DFT results

compound, space group, case, functional, remark, result, observed
CoIr₄, I4/m, -, PBEsol, -, magnetic moment per atom 0.29 μ_B/atom, -
FeNaS₂, C2/m, -, HSE06, not the ground state; doubtful: it relaxed to a cell whose proportions differ from the given one's by over 8%, formation energy per atom -0.33 eV/atom, -
AgPd, Pmma, -, vdW-DF3-opt1, -, density of states N(E) averaged over approximately E_F ± 0.4 eV 0.633 states/eV per atom, -
IrNbW₂, P4₂/mmc, -, PBEsol+DMFT, -, max. long-lived d moment (PM state) 0.095 Bohr magnetons; largest unscreened (instantaneous) d-shell local moment 1.706 Bohr magnetons; quasiparticle mass enhancement 1.022, -
TaCu₃S₂Te₂, Cmm2, -, MS-PBEl, doubtful: it includes the strain energy of another functional's geometry, formation energy per atom -0.40 eV/atom, -
ZrHf₃Se₈, P3̄m1, at 2 GPa, r2SCAN+rVV10, -, lowest zone-center optical phonon frequency (negative if imaginary) 19.75 1/cm, -
Ni2Co3Pd, P-6m2, -1% biaxial strain in the (11-20) plane, r²SCAN, -, unit-cell parameter a 2.535 Å; c 12.16 Å; density 9.735 g/cc; mean nearest-neighbour distance 2.454 Å; shortest center-to-vertex distance in the Co coordination polyhedron 2.437 Å; maximum first-shell bond length around cobalt 2.631 Å, -
Ga6P3As2Sb, P-4m2, -, r²SCAN, -, "lowest zone-center optical phonon frequency (negative if imaginary) 52.46 1/cm; Tr(κ_L)/3 at 300 K 27.73 W/mK; κ_L (⊥ c, 300 K) 32.18 W/mK; directionally averaged lattice thermal conductivity at 300 K without isotope scattering 28.41 W/mK", -
CuAu₂Pt₃, P3̄m1, -1.5% uniaxial strain along [1-100], PBEsol, -, density of states N(E) averaged over approximately E_F ± 0.2 eV 0.534 states/eV per atom; strain energy 2.562 meV per atom; applied uniaxial stress (σ > 0 for tension) -3.727 GPa, -
W₃Ta₂Hf, Cmm2, -, PBEsol, -, density of states N(E) averaged over approximately E_F ± 0.2 eV 0.894 states/eV per atom; G_VRH 81.56 GPa; polycrystalline Young's modulus (Hill) 218.5 GPa; isotropically averaged Drude plasma energy 5.879 eV; directionally averaged resistivity–mean free path product 8.214 10⁻¹⁶ Ω m²; ν (Hill average) 0.339, -
B2Al4P5As, P3m1, -0.75% biaxial strain in the (0001) plane, CHGNet 0.3.0 (machine-learned potential), -, lowest zone-center optical phonon frequency (negative if imaginary) 35.11 1/cm, -
Zn₄HgMg₃S₈, P3m1, -, PBEsol, -, bulk modulus 66 GPa, -
InYS₂, R3̄m, -, r²SCAN, -, average volume per atom 25.8 Å³ per atom, -
FeMn4, I4/m, at 8 GPa, MEAM (force field), -, frequency of the highest optical mode at Γ in the computed cell 228.3 1/cm, -
SrPt2ZnCd, I-4m2, -, r²SCAN, -, c-axis resistivity scaling figure of merit (ρ_0λ) 11.91 10⁻¹⁶ Ω m², -
nitrogen, P1̄, -, DSH, -, calculated minimum vertical band gap 14.97 eV, "N2 (Pa-3): optical gap = 8.5 eV (film, 6 K, VUV absorption)"